Calculations on a sheet of Hf2SSe3 with HSEsol yield a computed min. direct gap of 1.396 eV.
Calculations on O4 Si1 Sn1 [Cc, no. 9] with HSE06@PBE yield a computed min. direct gap of 4.917 eV.
With r2SCAN+rVV10, we obtain for akimotoite (MgSiO3) [R-3, no. 148] (uniaxial [0001] strain of +2%, laterally clamped) a computed min. direct gap of 7.043 eV. As measured, unstrained MgSiO3 (enstatite, Pbca) has a band gap of 8.8 eV (300 K, normal-incidence specular reflectance).
Calculations on Ge7 Si1 [P-43m, no. 215] with DFT-LDA yield a computed min. direct gap of 0.574 eV.
Calculations on Si2N2O [Cmc21] (-0.5% uniaxial strain along [001]) with HSE06@PBE yield a computed min. direct gap of 6.428 eV.
Calculations on Mo1 S6 W2 [P3m1, no. 156] with HSE06@PBE yield a computed min. direct gap of 2.050 eV.
With GGA-PBEsol, we obtain for BaSrZr2O6 [P4/mmm] (+4.5% shear strain between [100] and [001]) a computed min. direct gap of 3.246 eV.
With PBE0@PBE, we obtain for kesterite Ag2ZnSiSe4 (+2% [100] uniaxial strain) a computed min. direct gap of 2.410 eV.
With PBE+D3(BJ), we obtain for Na1 Sb1 [P2_1/c, no. 14] a computed min. direct gap of 0.613 eV. In experiments on it, the band gap is 0.82 eV.
With HSE06@PBE, we obtain for MgCl2 [P42/mnm] (+2% biaxial strain in the (001) plane, other dimensions held) a computed min. direct gap of 5.805 eV. Experimentally, unstrained MgCl2 (R-3m) has a band gap of 9.2 eV.
Calculations on InPS3 [Immm] with GW (G0W0 from PBEsol) yield a computed min. direct gap of 2.818 eV.
Calculations on alpha-quartz SiO2 [P3221] (+1.6% biaxial strain in the (0001) plane, other dimensions held) with PW91 yield a computed min. direct gap of 6.412 eV. Measurements on unstrained SiO2 (P42/mnm) find an optical gap of 8.75 eV (single crystal, 290 K, optical absorption threshold).